First-principles data

* HfO8Ti3 in Cmmm, +1.5% biaxial strain parallel to (100): SevenNet-l3i5+D3(BJ) (machine-learned potential) volume per atom 11.3 Å^3/atom
* fcc Pd: LAK volume per atom 16.4 Å^3/atom [observed: volume 14.71 Å³/atom (diffraction)]
* Ru2TaTi in Fm-3m: revPBE volume per atom 15.6 Å^3/atom
* Cu in Fm-3m: GFN1-xTB (tight binding) volume per atom 14.0 Å^3/atom [observed: volume 11.79 Å³/atom (293 K, diffraction)]
* hexagonal Ag2O in P-3m1, -1% axial strain in the [11-20] direction: PET-MAD-S 1.6 (machine-learned potential) volume per atom 14.1 Å^3/atom [observed: unstrained Ag2O (Pn-3m): volume 17.50 Å³/atom (diffraction)]
* 2H-AlN, +1% axial strain in the [0001] direction: PBE+D2 volume per atom 10.6 Å^3/atom [observed: unstrained AlN (P63mc): volume 10.43 Å³/atom (diffraction)]
* CsF6RbZr in P-3m1, -0.75% axial strain in the [1-100] direction: MACE-MPA-0 (machine-learned potential) volume per atom 20.5 Å^3/atom
* AlB5N6 in R3, +2% axial strain in the [0001] direction: PET-MAD-S 1.6 (machine-learned potential) volume per atom 6.7 Å^3/atom
* La3Si2N3O4 in Immm, +0.75% biaxial strain in the (001) plane: MACE-MPA-0 (machine-learned potential) volume per atom 12.2 Å^3/atom
* B12LaPb in P4/mmm, +2% biaxial strain parallel to (001): DFT (LDA) volume per atom 10.4 Å^3/atom
* HfN5Ti2V2 in R3m: MACE-MPA-0 (machine-learned potential) volume per atom 9.7 Å^3/atom
* Ba2PbSn3O9 in P4/mmm, at 2.5 GPa: DFT-r2SCAN volume per atom 13.8 Å^3/atom
* 2H-CuInO2 in P63/mmc: DFT-PBE volume per atom 14.3 Å^3/atom [observed: CuInO2 (R-3m): volume 13.60 Å³/atom (diffraction)]
* CdSnP2 in P-4m2, at 2 GPa: DFT-PBEsol volume per atom 24.3 Å^3/atom
* AuCuSn2 in Pnnm, +1% axial strain in the [001] direction: CHGNet 0.3.0 (machine-learned potential) volume per atom 21.7 Å^3/atom
* TiW in Pm-3m: DFT-r2SCAN volume per atom 15.9 Å^3/atom
* rutile O2Sn in P42/mnm: DFT (LDA) volume per atom 12.1 Å^3/atom [observed: volume 11.91 Å³/atom (diffraction)]
* FeMgO2 in Pmmm: DFT-PBE volume per atom 9.9 Å^3/atom
* Hg4SeTe3 in I-42m: DFT-r2SCAN volume per atom 34.0 Å^3/atom
* Al6FeMo in C2/m: DFT-PBEsol volume per atom 14.1 Å^3/atom
* CdCu2O4Sn in P-3m1, P = 5 GPa: DFT-PBEsol volume per atom 13.7 Å^3/atom
* CoMn2Ni12Pd in I4/mmm: PET-OMat-S (machine-learned potential) volume per atom 11.4 Å^3/atom
* GeO4Si in P1, C2 configuration, 75% heteroatomic pairs: PET-OMat-S (machine-learned potential) volume per atom 16.1 Å^3/atom
* antifluorite Ag2Te: DFT-r2SCAN volume per atom 25.0 Å^3/atom [observed: Ag2Te (P21/c): volume 22.58 Å³/atom (295 K, diffraction)]
* ReV2WZr2 in C2/m: DFT-PBE volume per atom 17.4 Å^3/atom
* GeMn3 in P63/mmc, +2.4% biaxial strain parallel to (10-10): PET-OMat-S (machine-learned potential) volume per atom 12.2 Å^3/atom
* Bi2HfMgO6 in R3: MACE-MPA-0 (machine-learned potential) volume per atom 14.0 Å^3/atom
* AlGaIn4P6 in Cm: PET-OMAD-S (machine-learned potential) volume per atom 23.6 Å^3/atom
* CHfMoN in P-6, P = 4 GPa: MACE-MPA-0 (machine-learned potential) volume per atom 11.7 Å^3/atom
* InLiO2 in R-3m: SCAN volume per atom 10.8 Å^3/atom
* Hf2Zr3Ti3Si8 in Pmm2, at 3 GPa: DFT-r2SCAN volume per atom 16.4 Å^3/atom
* CMn2ReSn in P4/mmm, -0.5% biaxial strain parallel to (001): MACE-MPA-0 (machine-learned potential) volume per atom 12.7 Å^3/atom